Q: What does HSE06 hybrid DFT give for Ni4Al [I4/m]?
A: The theoretical band gap is 0.00 eV.

Task: estimate the optB88-vdW result for MnCoO4 [P21] (remark: doubtful).
Answer: theoretical band gap 0.00 eV

Task: estimate the SCAN+rVV10 result for hexagonal Sc3As2Se [P6_3/mmc].
Answer: theoretical band gap 0.00 eV

Task: estimate the r2SCAN meta-GGA result for tetragonal In2AlS4 [I-4].
Answer: mass density 3.542 g/cc, average nearest-neighbor distance ⟨dNN⟩ 2.354 Å, lattice parameter a 5.903 Å, c lattice constant 10.36 Å and average distance from the S site to its 3 nearest neighbors 2.483 Å

In the lab, FeSn2 (I4/mcm) shows an ordered moment of 1.7 μB (for Fe, 5 K, magnetic structure in MAGNDATA).
Q: What does OFR2 give for FeSn2 [Fddd] (spins ferromagnetic)?
A: The DOS within ~0.4 eV of EF is 0.577 states/eV per atom, the spin polarization near the Fermi level is -15.29 % and the maximum local spin moment is 2.028 μ_B.

Task: estimate the WC result for Ti2Ag [I4/mmm] (+1.5% uniaxial strain along [100]).
Answer: atomic volume 16.8 A^3/atom

Q: What does HSE06 hybrid DFT give for monoclinic Co2CuSn4 [C2/m] (remark: doubtful: it includes the strain energy of another functional's geometry)?
A: The formation energy is 0.40 eV/atom.

Task: estimate the r2SCAN meta-GGA result for orthorhombic MnFe2 [Fmmm] ((001) biaxial strain, ε = -0.8%).
Answer: theoretical band gap 0.00 eV

Task: estimate the r2SCAN meta-GGA result for trigonal NiAg2CuIn2 [P3m1] ((0001) biaxial strain, ε = -4.5%).
Answer: strain component in the direction normal to (0001) 6.436 %

Task: estimate the r2SCAN+D3(BJ)-ATM result for triclinic C17H15AsO4 [P1].
Answer: theoretical band gap 3.22 eV

Q: What does r2SCAN+rVV10 give for monoclinic GeSbTe3 [P2_1/m]?
A: The lattice parameter a is 7.074 Å, the unit cell dimension b is 4.116 Å, the c lattice constant is 10.43 Å, the mass density is 6.314 g/cc, the average nearest-neighbor distance ⟨dNN⟩ is 2.878 Å and the angle between the a and c axes of the conventional cell is 90.93 °.

Q: What does r2SCAN meta-GGA give for tetragonal Au6Si [P4/mmm]?
A: The atomic volume is 17.6 A^3/atom.